Computed values

rev-vdW-DF2 predicts that TiNbRuAl in F-43m (at 5 GPa) has a density of states within about 0.2 eV of the Fermi level of 1.262 states/eV per atom and a mean Fermi velocity of 2.554 10⁵ m/s.
LAK gives InAuO in Cmme (at 12 GPa) a volume of 18 Å³/atom.
DFT (r2SCAN) gives GeOSe in P2_13, no. 198 (at the lattice parameters of ZrOSe) a computed band gap of 0.0 eV.
hybrid DFT (HSE06) predicts that Ga2AlP2Sb in P3m1 has a computed band gap of 0.7 eV.
DFT (r2SCAN) gives LaZrNO2 in Pmma (at 2.5 GPa) a mean electron effective mass of 0.54 m_e.
DFT (r2SCAN) gives Al4NPAs2 in Cm, no. 8 ((001) in-plane biaxial strain of -3%) a lattice constant a of 13.36 Å, a lattice constant b of 3.643 Å, a lattice constant c of 6.517 Å, a density of 3.520 g/cm³, a mean distance to the nearest neighbour of 2.146 Å and a shortest distance from P to its first shell of neighbours of 2.285 Å.
DFT (PBEsol) gives RhCo2 in C2/m, no. 12 a formation energy of 0.1 eV/atom.
HSE06@PBE gives YGe2SbTe5 in P3m1 (P3m1 order with 40% unlike pairs) (remark: doubtful: the step to a band edge, which was taken from another method's bands, may not hold here) a computed band gap of 0.3 eV.
DFT (PBE) gives Bi2VAsO8 in I-4, no. 82 (ε_biax = +1.6% in the (110) plane, all other strains zero) an energy relative to the unstrained cell of 5.192 meV/atom and a mean in-plane stress, positive in tension of 4.022 GPa.
DFT-LDA gives a 2D sheet of VTe2 (+2.25% in-plane uniaxial strain perpendicular to the shortest lattice vector, other dimensions fixed) (remark: doubtful) a density of states within about 0.2 eV of the Fermi level of 0.715 states/eV per atom and a spin polarisation near the Fermi level of -12.03 %.
DFT (PBEsol) predicts that ordered Hf0.75Zr0.25Se2 in Amm2, no. 38 ((001) in-plane biaxial strain of -1.5%) has a volume of 23 Å³/atom.
GFN1-xTB (tight binding) gives ordered Ga0.75Al0.25P in Cm, no. 8 ((001) in-plane biaxial strain of +3%) an energy relative to the unstrained cell of 14.84 meV/atom and a mean in-plane stress, positive in tension of 3.441 GPa.
PBE0 gives ordered GaP0.25As0.75 in R3m, no. 160 a computed smallest direct gap of 1.907 eV. In the lab, GaP0.25As0.75 (alloy, F-43m) shows a band gap of 1.72 eV (film, photoluminescence).
DFT (PBEsol) gives ordered Zr0.5Ti0.5O2 in Pmn2_1, no. 31 ((001) in-plane biaxial strain of -1%) a volume of 19 Å³/atom.
GW (G0W0 from PBE) predicts that ordered Ge0.5Si0.5O2 in Cmmm, no. 65 (-2% [100] uniaxial strain) has a computed smallest direct gap of 5.187 eV.
rev-vdW-DF2 gives B2NSb in P3m1, no. 156 a volume of 14 Å³/atom.
mBJ predicts that CdGa2S4 in Fd-3m, no. 227 has a mean electron effective mass of 0.49 m_e. Experimentally, CdGa2S4 (I-4) has an electron mass of 0.21 m_e (single crystal, along c, 10 K, analysis of measured exciton spectra).
DFT (PBEsol) gives TiO2 in P3_221, no. 154 ((11-20) in-plane biaxial strain of -2.4%) a lowest optical phonon at the zone centre (negative if imaginary) of 71.45 cm⁻¹, a mean electronic relative permittivity of 3.748 and a long-wavelength refractive index (mean over directions) of 1.936. As measured, unstrained TiO2 (phase not stated) has a refractive index of 2.7. As measured, unstrained TiO2 (rutile, P42/mnm) has an electronic permittivity of 7.37 (weighted mean over directions).
DFT (PBEsol) gives TiTlAlAs2 in P-4m2, no. 115 a density of states within about 0.2 eV of the Fermi level of 0.713 states/eV per atom.
r2SCAN+D3(BJ) predicts that Nb3ReS4Se4 in P3m1, no. 156 ((0001) in-plane biaxial strain of +2%) has a lattice constant a of 3.442 Å, a lattice constant c of 24.55 Å, a density of 5.994 g/cm³, a mean distance to the nearest neighbour of 2.505 Å, a shortest distance from Se to its first shell of neighbours of 2.532 Å and a longest distance from Se to its first shell of neighbours of 2.617 Å.
MACE-MPA-0 (machine-learned potential) gives Au2CuSn in Pmm2, no. 25 a bulk modulus of 83 GPa.
WC gives In2Al2NAs3 in Pm, no. 6 (+2.4% [100] uniaxial strain) a density of states within about 0.2 eV of the Fermi level of 0.088 states/eV per atom, an energy relative to the unstrained cell of 2.257 meV/atom and a uniaxial stress, positive in tension of 1.434 GPa.
DFT (PBEsol) predicts that LiScO2 in P4_12_12, no. 92 has a formation energy of -2.9 eV/atom.
DFT (PBE) gives In6SbAs5 in P3m1, no. 156 a formation energy of -0.2 eV/atom.
DFT (PBEsol) predicts that TiMo2NbSi4 in Pmm2, no. 25 has a density of states within about 0.2 eV of the Fermi level of 0.509 states/eV per atom.
GFN1-xTB (tight binding) predicts that SnGe in P63mc (-1.2% biaxial strain in the (11-20) plane) (remark: without LO-TO splitting) has a highest zone-center phonon frequency of 240 cm-1.
DFT (r2SCAN) predicts that V5NbC3N3 in P3m1, no. 156 has a computed band gap of 0.0 eV.
DFT (r2SCAN) gives CdSnCuO3 in Pmm2, no. 25 a formation energy of -1.0 eV/atom.
SevenNet-l3i5 (machine-learned potential) predicts that TiCr2Ga6 in C222, no. 21 (remark: without LO-TO splitting) has a highest zone-center phonon frequency of 248 cm-1.
TPSS predicts that Nb6CP5 in P2/m has a density of states within about 0.4 eV of the Fermi level of 0.571 states/eV per atom.
DFT (PBE) predicts that ScNbO4 in P-4m2, no. 115 (at 2 GPa) has a hole mass (harmonic mean over directions) of 1.373 m_e.
optB88-vdW gives PbSnSTe in P4/mmm, no. 123 a formation energy of -0.4 eV/atom.